vdW-DF-C09 run on rhombohedral Sn₃PtS₇Te (space group R3m, no. 160) finished: computed bandgap energy = 0.40 eV
r2SCAN run on orthorhombic AgC₂N₃ (space group Cmcm, no. 63), under uniaxial strain of +2% in the [001] direction, other dimensions fixed finished: strain energy per atom = 0.807 meV per atom, axial stress under uniaxial loading (tensile positive) = 0.924 GPa
PET-OMat-S (machine-learned potential) run on rhombohedral LaAlO3 (space group R-3c), +3% shear strain between [0001] and [11-20] finished: strain energy per atom = 2.211 meV per atom, shear stress σs = 2.589 GPa
AK13 run on hexagonal WSe₂ (space group P6̄m2, no. 187) (remark: doubtful) finished: electron effective mass m* = 0.51 m_0
AM05 run on triclinic ScAu₃O₆ (space group P1̄, no. 2) finished: electron effective mass m* = 1.73 m_0
PBEsol run on tetragonal Co₄Cu₃ (space group I4/mmm, no. 139), -2% uniaxial strain parallel to [100] finished: volume per atom = 10.7 Å3/atom
PET-OMAD-S (machine-learned potential) run on orthorhombic TiMoRuIr₅ (space group Pmm2, no. 25) finished: volume per atom = 14.1 Å3/atom
LDA run on triclinic C₁₀H₆S₂ (space group P1̄, no. 2) (remark: doubtful) finished: harmonic mean of the directional hole effective masses = 3.923 m_0
r2SCAN run on tetragonal SrBaNb₂O₆ (space group P4/mmm, no. 123) finished: density of states within about 0.2 eV of the Fermi energy = 0.259 states/eV per atom
TASK run on orthorhombic PbCu₂SiTe₄ (space group I222, no. 23) finished: electron effective mass m* = 0.28 m_0
r2SCAN run on tetragonal FeRh₂Ga₃ (space group P4/mmm, no. 123) finished: B0 = 212 GPa
MS2 run on chalcopyrite MgGeP₂ finished: volume per atom = 22.0 Å3/atom
PBEsol run on Ta4Nb2C3 (space group P3m1) finished: formation energy per atom = -0.63 eV atom⁻¹
HSE06+D3 run on rhombohedral Sb₂Se₂Te (space group R3̄m, no. 166), -2% uniaxial strain parallel to [0001] finished: volume per atom = 28.3 Å3/atom; vs experiment: unstrained Sb2Se2Te (R3m): volume 28.79 Å³/atom (diffraction)
MS2 run on hexagonal Nb₄ZnC₂As (space group P6̄m2, no. 187) finished: density of states within about 0.2 eV of the Fermi energy = 0.351 states/eV per atom
r2SCAN run on triclinic Hg₄SSeTe₂ (space group P1, no. 1) finished: volume per atom = 31.6 Å3/atom